Compound; Symmetry; System; expt.; Method; Remark; Result
diantimony pentoxide (Sb₂O₅); P2₁/c; under biaxial strain of -1.6% in the (100) plane; unstrained Sb2O5 (C2/c): volume 11.37 Å³/atom (diffraction); PET-MAD-S 1.6 (machine-learned potential); -; V/N 11.3 Å³/atom
CaPb₃; Pm-3m; -; -; PBE; doubtful; "electronic DOS in a window of about ±0.2 eV centered on the Fermi energy 0.384 states/eV per atom; ⟨v_F⟩ 4.842 10⁵ m/s"
LuGaAl₂O₆; R3; -; -; CHGNet 0.3.0 (machine-learned potential); -; V/N 10.2 Å³/atom
CoRu; R-3m; -; -; r2SCAN+rVV10; not the ground state; calculated bandgap 0.00 eV